Computed values

CdGeO2I2 [Pmm2] was studied in PBE+D3(BJ), where its electronic DOS in a window of about ±0.2 eV centered on the Fermi energy equals 0.228 states/eV per atom.

Within LDA, TaNbAsP [Imm2] (5 GPa) is found to have an electronic DOS in a window of about ±0.2 eV centered on the Fermi energy of 0.155 states/eV per atom.

Within LDA, ReSTe [P-6m2] (4 GPa) is found to have an electronic DOS in a window of about ±0.2 eV centered on the Fermi energy of 0.845 states/eV per atom and a largest single-site spin moment (m_max) of 0.000 μ_B.

WSiC2 [P63mc] (-3% biaxial strain in the (0001) plane, other dimensions held) was studied in PBEsol, where its electronic DOS in a window of about ±0.2 eV centered on the Fermi energy equals 0.446 states/eV per atom, its strain-induced change in total energy equals 41.78 meV per atom and its average of the two in-plane principal stresses (tension taken as positive) equals -19.07 GPa.

Within PBEsol, AuBiSn2 [P-3m1] is found to have an electronic DOS in a window of about ±0.2 eV centered on the Fermi energy of 0.465 states/eV per atom and an average band velocity magnitude at EF of 9.435 10⁵ m/s.

Within SCAN, Ag2AuSn [P3m1] (same cell size and shape as Ag2CuSn) (remark: doubtful) is found to have an electronic DOS in a window of about ±0.2 eV centered on the Fermi energy of 0.287 states/eV per atom.

Cu2Cd2N [P4/mmm] (1.5 GPa) was studied in PBEsol, where its electronic DOS in a window of about ±0.2 eV centered on the Fermi energy equals 0.360 states/eV per atom.

Within SCAN, PbZn2PSb [P4mm] (remark: doubtful) is found to have an electronic DOS in a window of about ±0.2 eV centered on the Fermi energy of 0.393 states/eV per atom.

Bi2FeAlO6 [C2/m] (8 GPa) was studied in PBE+U (remark: doubtful: the result may owe much to the strain of another method's geometry), where its electronic DOS in a window of about ±0.2 eV centered on the Fermi energy equals 0.041 states/eV per atom, its spin polarisation in the vicinity of the Fermi level equals 28.48 % and its largest single-site spin moment (m_max) equals 4.197 μ_B.

V2ZnAl [P4/mmm] was studied in PW91, where its electronic DOS in a window of about ±0.2 eV centered on the Fermi energy equals 0.728 states/eV per atom and its average band velocity magnitude at EF equals 2.801 10⁵ m/s.

LiCuH2 [P4/mmm] was studied in WC, where its electronic DOS in a window of about ±0.2 eV centered on the Fermi energy equals 0.121 states/eV per atom.

Within PBE, Sb4Bi3Br3 [C2/m] (same cell size and shape as Sb4Bi3Cl3) is found to have an electronic DOS in a window of about ±0.2 eV centered on the Fermi energy of 0.514 states/eV per atom.

FeCoNi2 [Pmm2] (+1% strain along [001], no Poisson relaxation) was studied in optB86b-vdW, where its electronic DOS in a window of about ±0.2 eV centered on the Fermi energy equals 1.039 states/eV per atom, its average band velocity magnitude at EF equals 2.605 10⁵ m/s, its spin polarisation in the vicinity of the Fermi level equals -68.01 %, its largest single-site spin moment (m_max) equals 2.589 μ_B, its strain-induced change in total energy equals 1.066 meV per atom and its σ (uniaxial, tension positive) equals 3.258 GPa.

Ni [Fm-3m] was studied in PBE, where its electronic DOS in a window of about ±0.2 eV centered on the Fermi energy equals 1.603 states/eV per atom, its average band velocity magnitude at EF equals 2.914 10⁵ m/s, its spin polarisation in the vicinity of the Fermi level equals -78.65 % and its largest single-site spin moment (m_max) equals 0.647 μ_B. When Ni (Fm-3m) is measured, the ordered moment is 0.6 μB (for Ni, reduced to saturation at 0 K).

Within PBE, W5Mo3 [P2] (12 GPa) is found to have an electronic DOS in a window of about ±0.2 eV centered on the Fermi energy of 0.500 states/eV per atom.

Within LDA (VWN), HgIn [R-3m] ((0001) in-plane biaxial strain of +1.2%) is found to have an electronic DOS in a window of about ±0.2 eV centered on the Fermi energy of 0.446 states/eV per atom and an average band velocity magnitude at EF of 12.15 10⁵ m/s.

AuIn [Imma] was studied in PBEsol, where its electronic DOS in a window of about ±0.2 eV centered on the Fermi energy equals 0.275 states/eV per atom and its average band velocity magnitude at EF equals 10.38 10⁵ m/s.

Within PW91, Ni4AgCuSn2 [Pm] (shear strain of +1.5% between the [001] and [010] directions) is found to have an electronic DOS in a window of about ±0.2 eV centered on the Fermi energy of 0.588 states/eV per atom.

Na2Ni2CS [P4mm] was studied in r2SCAN, where its electronic DOS in a window of about ±0.2 eV centered on the Fermi energy equals 0.415 states/eV per atom.

Within LDA, copper gallium sulfide [P3m1] (+2% equibiaxial strain in (10-10), other strain components zero) (remark: doubtful: the average over energy may be far from the value at the Fermi level itself, and can even change the other way) is found to have an electronic DOS in a window of about ±0.2 eV centered on the Fermi energy of 0.178 states/eV per atom.

ZrTi3Si4 [Pm] (shear strain of +2.25% between the [001] and [010] directions) was studied in RPBE, where its electronic DOS in a window of about ±0.2 eV centered on the Fermi energy equals 0.326 states/eV per atom, its strain-induced change in total energy equals 3.408 meV per atom and its shear component of the stress tensor equals 3.044 GPa.

Au2Sn5 [I4/mmm] (at 8 GPa) was studied in PBE, where its electronic DOS in a window of about ±0.2 eV centered on the Fermi energy equals 0.480 states/eV per atom.

α-tantalum was studied in PBE, where its electronic DOS in a window of about ±0.2 eV centered on the Fermi energy equals 1.352 states/eV per atom, its average band velocity magnitude at EF equals 5.885 10⁵ m/s, its arithmetic mean of the Voigt and Reuss shear moduli equals 65.37 GPa, its Young's modulus E in the Hill approximation equals 176.5 GPa, its stiffness matrix element C11 equals 265.6 GPa and its stiffness matrix element C12 equals 161.9 GPa. In experiments on it, the shear modulus is 69 GPa (bcc (A2)), the Young's modulus is 186 GPa (body-centered cubic, 298 K), the C11 is 267 GPa (bcc) and the C12 is 161 GPa (bcc, single crystal, 298 K).

Within PBEsol, Li2NbSe2 [P-4m2] (+2.4% biaxial strain in the (001) plane, other dimensions held) is found to have an electronic DOS in a window of about ±0.2 eV centered on the Fermi energy of 0.778 states/eV per atom, a strain-induced change in total energy of 6.182 meV per atom and an average of the two in-plane principal stresses (tension taken as positive) of 2.151 GPa.

Within PBEsol, ZrTiIr4 [F-43m] (20 GPa) is found to have an electronic DOS in a window of about ±0.2 eV centered on the Fermi energy of 1.002 states/eV per atom.

SnSeTe [P6_3mc] was studied in LDA (VWN), where its electronic DOS in a window of about ±0.2 eV centered on the Fermi energy equals 0.593 states/eV per atom.

Within LDA, Hf2VPtSi4 [Pm] is found to have an electronic DOS in a window of about ±0.2 eV centered on the Fermi energy of 0.586 states/eV per atom.

Ru2Ni2SiGe [P3m1] (same cell size and shape as Co2Ni2SiGe) was studied in PBE, where its electronic DOS in a window of about ±0.2 eV centered on the Fermi energy equals 0.656 states/eV per atom.

Within r2SCAN, In2AlP2Sb [P3m1] (same cell size and shape as In2AlAs2Sb) (remark: doubtful) is found to have an electronic DOS in a window of about ±0.2 eV centered on the Fermi energy of 0.024 states/eV per atom.

Within revPBE, platinum (12 GPa) is found to have an electronic DOS in a window of about ±0.2 eV centered on the Fermi energy of 1.712 states/eV per atom and an average band velocity magnitude at EF of 4.483 10⁵ m/s.

Within LDA, HfWC2 [R-3m] is found to have an electronic DOS in a window of about ±0.2 eV centered on the Fermi energy of 0.279 states/eV per atom and an average band velocity magnitude at EF of 6.125 10⁵ m/s.

Within LDA, a sheet of IrAsI (+1.5% biaxial strain in its plane) is found to have an electronic DOS in a window of about ±0.2 eV centered on the Fermi energy of 0.819 states/eV per atom, a strain-induced change in total energy of 4.248 meV per atom and an average in-plane stress σ2D (+ tensile, − compressive) of 1.213 N/m.